Q: What does GGA-PBEsol give for Heusler CrFe2Al (remark: doubtful)?
A: The density is 7.225 g/cm^3, the mean nearest-neighbour distance is 2.423 Å, the cell parameter a is 5.596 Å and the Cr-site bond length averaged over the 8 nearest neighbours is 2.423 Å.
In the lab, CrFe2Al (Fm-3m) shows a = 5.791 Å (295 K, powder X-ray diffraction).

Q: What does MACE-MPA-0 (machine-learned potential) give for CuScSn2O6 (Pmm2, #25) (remark: without LO-TO splitting)?
A: The top zone-centre optical mode is 675 cm⁻¹.

Task: estimate the PET-MAD-S 1.6 (machine-learned potential) result for Cd3Se3O10 (P21, #4) (-4.5% (010) biaxial strain).
Answer: energy relative to the unstrained structure 18.31 meV per atom and average in-plane stress (σxx + σyy)/2 (tensile > 0) -4.902 GPa

Task: estimate the r²SCAN result for CdHgZn2S4 (P3m1).
Answer: lowest optical-branch frequency at the BZ center (negative for an imaginary mode) 28.15 cm⁻¹

Task: estimate the GGA-PBEsol result for Zr3Ge3N8 (R3).
Answer: cell parameter a 9.411 Å, c lattice constant 6.834 Å, density 5.737 g/cm^3 and mean nearest-neighbour distance 1.898 Å

Q: What does r²SCAN give for CsBiRe2O8 (P-3m1, #164) (-1.5% (0001) biaxial strain)?
A: The strain along the (0001) plane normal is 2.133 %.

Task: estimate the r²SCAN result for LiIn2Sn (Fm-3m, #225).
Answer: cell volume per atom 24.9 Å3/atom

Q: What does r²SCAN give for Hf2Zr3TaN6 (P3m1, #156) (-4.5% (0001) biaxial strain)?
A: The cell parameter a is 2.986 Å, the c lattice constant is 16.87 Å, the density is 11.42 g/cm^3, the mean nearest-neighbour distance is 2.205 Å, the min. N–1NN distance is 2.181 Å and the distance from nitrogen to the furthest atom in its first coordination sphere is 2.283 Å.

Q: What does RPBE give for InGaAl2O6 (R3, #146) (remark: doubtful: it includes the strain energy of another functional's geometry)?
A: The formation energy per atom is -2.13 eV atom⁻¹.

Q: What does r²SCAN give for Al3Nb3C4 (P3m1)?
A: The cell volume per atom is 12.6 Å3/atom.

Task: estimate the GGA-PBEsol result for Mn2AlSb (P21, #4) (+1% uniaxial deformation along [001]).
Answer: near-Fermi-level density of states (DOS, window half-width ≈ 0.2 eV) 0.536 states/eV per atom, spin polarisation near the Fermi level -37.25 % and max. atomic spin moment ms 2.446 μ_B

Task: estimate the GGA-PBEsol result for Zr3Si3N8 (R3) (-1.2% biaxial strain in the (0001) plane).
Answer: cell volume per atom 11.4 Å3/atom